Computed values

formula & symmetry & system & method & remark & mean atomic volume [Å³ per atom] & observed \\
\hline
AgBC4N4 & P-43m & -1.6% [001] uniaxial strain & PBEsol & - & 18.4 & - \\
lanthanum tantalum oxide (LaTa3O9) & Pnma & - & r²SCAN & - & 12.2 & volume = 12.11 Å³/atom (diffraction) \\
YCu2BiO2Se2 & Cmm2 & - & PBEsol & - & 16.3 & - \\
Y2Ru3Ag intermetallic & R-3m & - & BEEF-vdW & - & 18.8 & - \\
C5H6N2O5 & P-1 & P = 2 GPa & HSE06+D3 & - & 8.3 & C5H6N2O5 (P-1) at ambient pressure: volume = 9.51 Å³/atom (298 K, diffraction) \\
EuPd5 intermetallic & F-43m & - & PET-OMat-S (machine-learned potential) & - & 18.1 & - \\
yttrium manganese sulfide (Y2MnS4) & Fd-3m & +2% [001] uniaxial strain & PET-OMat-S (machine-learned potential) & - & 24.5 & - \\
monoclinic ScOF & P21/c & -1% biaxial strain in the (001) plane & r²SCAN & - & 11.4 & unstrained ScOF (P21/c): volume = 11.46 Å³/atom (diffraction) \\
manganese copper arsenide (MnCu5As) & P4/mmm & P = 20 GPa & PET-OMat-S (machine-learned potential) & - & 12.2 & - \\
Nb4Mo3Ni2 & P-3m1 & -2.25% uniaxial strain along [1-100] & PBEsol & - & 15.3 & - \\
wurtzite ZnS & P63mc & - & CHGNet 0.3.0 (machine-learned potential) & - & 20.3 & volume = 19.81 Å³/atom (diffraction) \\
barium strontium cadmium telluride (Ba2SrCdTe4) & P2/m & - & PET-OMat-S (machine-learned potential) & - & 39.0 & - \\
Pb3Mg2Se5 & R-3m & - & MACE-MPA-0 (machine-learned potential) & - & 26.3 & - \\
Ru4CuPt3Al8 intermetallic & I4/mmm & - & PET-OMat-S (machine-learned potential) & - & 13.8 & - \\
Cu2CdGeS2Te2 & Fmm2 & - & SOGGA & - & 23.1 & - \\
Ag2CuPS4 & Aem2 & - & MACE-MPA-0 (machine-learned potential) & - & 20.5 & - \\
CdZn5S5Se & P3m1 & - & PET-OMAD-S (machine-learned potential) & - & 20.6 & - \\
Zr4BN3 & Pm-3m & P = 4 GPa & OFR2 & - & 12.3 & - \\
Sr2Au3AlGe4 & P-4m2 & +0.8% uniaxial strain along [001] & r²SCAN & - & 21.2 & - \\
SrLaRu2Ge2 & P4mm & - & r2SCAN+SOC & - & 22.7 & - \\
CaB2Te4 & I4/m & - & PET-OMAD-S (machine-learned potential) & - & 26.2 & - \\
LuAu2O4 & I41/a & - & r²SCAN & - & 12.5 & - \\
C34H24Se2 & C2/c & - & r2SCAN+D3(BJ) & - & 9.8 & - \\
Ga2AlN2P & Imm2 & - & PET-MAD-S 1.6 (machine-learned potential) & - & 13.7 & - \\
Pb3CdSe4 & Amm2 & at 3 GPa & rev-vdW-DF2 & - & 25.8 & - \\
Zr6Co4AgAu intermetallic & I4/mmm & - & HSE06 & - & 17.1 & - \\
ZrTa4 intermetallic & Fmmm & - & r²SCAN & - & 18.9 & - \\
ordered W0.5Mo0.5Ge0.5Si1.5 & P4mm & ε_biax = +0.75% in the (001) plane & PBEsol & - & 13.9 & - \\
tantalum gold carbide (Ta2Au2C) & R-3m & - & r2SCAN+SOC & - & 15.3 & - \\
CrRu3 intermetallic & Pm-3m & +2.4% [001] uniaxial strain & PET-OMat-S (machine-learned potential) & - & 13.5 & - \\
MnInSi & Pnma & - & MACE-MPA-0 (machine-learned potential) & doubtful: it relaxed to a cell whose proportions differ from the given one's by over 8% & 16.8 & - \\
C16H11N3 & P-1 & at 2 GPa & r2SCAN+D3(BJ) & - & 8.5 & C16H11N3 (P-1) at ambient pressure: volume = 9.89 Å³/atom (293 K, diffraction) \\